First-principles data

La5B2N6 in C2/m, No. 12
functional: r²SCAN
formation energy per atom: -1.54 eV atom⁻¹

gamma-CsPbI3 in Pnma, No. 62
functional: r2SCAN+rVV10
formation energy per atom: -1.17 eV atom⁻¹
measured: formation enthalpy = -538.9 kJ/mol (solution calorimetry in DMSO)

CaCo4P3 in P4/mmm, No. 123
functional: r²SCAN
formation energy per atom: -0.69 eV atom⁻¹

Ni2TiAl in Fm-3m
functional: r²SCAN
formation energy per atom: -0.64 eV atom⁻¹

RbK2As7 in Cc, No. 9
functional: r²SCAN
formation energy per atom: -0.46 eV atom⁻¹

Ti2VB4C in P63/mmc, No. 194
functional: r²SCAN
formation energy per atom: -0.94 eV atom⁻¹

Be2(PO4)F in P1, No. 1
functional: r²SCAN
formation energy per atom: -2.80 eV atom⁻¹

Sr2SiO4 in P21/m, No. 11, no spin
functional: r²SCAN
formation energy per atom: -3.23 eV atom⁻¹
measured: Sr2SiO4 (phase not stated): formation enthalpy = -2305 kJ/mol

TiF2 in Fm-3m, No. 225
functional: GGA-PBE
formation energy per atom: -2.71 eV atom⁻¹

CoO2H in Pnnm, No. 58
functional: GGA-PBE
formation energy per atom: -1.01 eV atom⁻¹

VO in P3m1, No. 156
functional: r2SCAN+U
formation energy per atom: -2.02 eV atom⁻¹
measured: VO (Fm-3m): formation enthalpy = -418.4 kJ/mol (298 K)

MoTe in P63/m, No. 176
functional: r2SCAN+rVV10
formation energy per atom: -0.24 eV atom⁻¹

Hg3TeI4 in P1, No. 1
functional: r²SCAN
formation energy per atom: -0.34 eV atom⁻¹

Cr7O12 in P-1, No. 2
functional: r2SCAN+U
formation energy per atom: -2.21 eV atom⁻¹

skutterudite RhSb3
functional: r2SCAN+rVV10
formation energy per atom: -0.44 eV atom⁻¹
measured: formation enthalpy = -135.2 kJ/mol (powder, high-temperature direct synthesis calorimetry)

Th2GeO2 in P-3m1, No. 164
functional: r²SCAN
formation energy per atom: -2.74 eV atom⁻¹